Simulation summary

With r2SCAN+D3(BJ)-ATM, we obtain for monoclinic Hf2Al2O7 (C2/m) a heat of formation of -3.33 eV/atom.
Calculations on half-Heusler SnPtZr with RPA@r2SCAN yield a heat of formation of -1.11 eV/atom.
With r2SCAN, we obtain for RbTlHgS2 (P2/c) a heat of formation of -0.67 eV/atom.
With PBEsol, we obtain for cubic AlCoZnZr (F-43m) a heat of formation of -0.41 eV/atom.
With HSE06, we obtain for Ga4AlPSb4 (R3m) a heat of formation of -0.26 eV/atom.
With LDA, we obtain for orthorhombic TiAgNaRb2Te4 (C222) a heat of formation of -0.78 eV/atom.
Calculations on monoclinic AlIn3P2As2 (C2) with PBEsol yield a heat of formation of -0.27 eV/atom.
With r2SCAN+D3(BJ), we obtain for Nb3WS8 (R3m) a heat of formation of -1.21 eV/atom.
With vdW-DF2, we obtain for monoclinic In2TlRbCl4 (P2/m) a heat of formation of -1.64 eV/atom.
Calculations on cubic La3NiO (Pm-3m) with PBEsol yield a heat of formation of -1.05 eV/atom.
Calculations on triclinic Hg2PI2 (P-1) with HSE06+D3(BJ) yield a heat of formation of -0.39 eV/atom.
Calculations on tetragonal Al4AgSi (P4/mmm) with AM05 yield a heat of formation of 0.07 eV/atom.
Calculations on orthorhombic Mg5SSe4 (Immm) with r2SCAN yield a heat of formation of -1.50 eV/atom.
Calculations on tetragonal Cd5MgSr (I-4m2) with LDA (remark: doubtful: it includes the strain energy of another functional's geometry) yield a heat of formation of -0.25 eV/atom.
With PBEsol, we obtain for tetragonal Ir2HfB2 (I4/mmm) a heat of formation of -0.69 eV/atom.
Calculations on orthorhombic CuPdScY (Amm2) with optB88-vdW (remark: doubtful: it includes the strain energy of another functional's geometry) yield a heat of formation of -0.62 eV/atom.
With HSE06, we obtain for tetragonal NbCsRb2O4 (I-42m) a heat of formation of -2.19 eV/atom.
With HSE06, we obtain for trigonal GaInP2 (P3m1) a heat of formation of -0.38 eV/atom.
Calculations on CdIn2SiO6 (R3) with rVV10 (remark: doubtful: it includes the strain energy of another functional's geometry) yield a heat of formation of -1.85 eV/atom.
Calculations on tetragonal SnGe3Si6 (I-4m2) with r2SCAN yield a heat of formation of 0.07 eV/atom.
Calculations on ferroelectric LiTaO3 (R3c) with MACE-MPA-0 (machine-learned potential) yield a heat of formation of -2.88 eV/atom. In experiments on LiTaO3 (R3c), the formation enthalpy is -1419.2 kJ/mol (hexagonal, 298 K).
With PBEsol, we obtain for rhombohedral InZnAuBa (R3m) a heat of formation of -0.42 eV/atom.
Calculations on cubic CaGa2O4 (monocalcium gallate) (Fd-3m) with PBEsol yield a heat of formation of -2.23 eV/atom.
With HSE06, we obtain for orthorhombic BaLi2GeSe2S2 (Fmm2) a heat of formation of -1.35 eV/atom.
With WC, we obtain for tetragonal Co2LaGeP (I4mm) (remark: doubtful: it includes the strain energy of another functional's geometry) a heat of formation of -0.81 eV/atom.
Calculations on In3BP3Sb (P3m1) with PBEsol yield a heat of formation of 0.23 eV/atom.
With LDA, we obtain for trigonal Ti2Fe3Si (P-3m1) a heat of formation of -0.75 eV/atom. In the lab, Ti2Fe3Si (alloy, P63/mmc) shows a formation enthalpy of -335.4 kJ/mol, or -0.5794 eV/atom (isoperibolic calorimetry).
With PBEsol, we obtain for monoclinic Sc4GeSe2P (P2/m) a heat of formation of -1.51 eV/atom.
Calculations on monoclinic TiPb2F8 (C2/m) with LDA yield a heat of formation of -3.25 eV/atom.
With LDA, we obtain for monoclinic ScPO4 (scandium(III) phosphate) (P2/c) (remark: doubtful: it includes the strain energy of another functional's geometry) a heat of formation of -3.02 eV/atom.
Calculations on orthorhombic Co5As (Cmmm) with HSE06 (remark: doubtful: the cell isn't fully relaxed) yield a heat of formation of -0.11 eV/atom.
With HSE06, we obtain for monoclinic Au2BaAs2 (P2_1/m) a heat of formation of -0.59 eV/atom.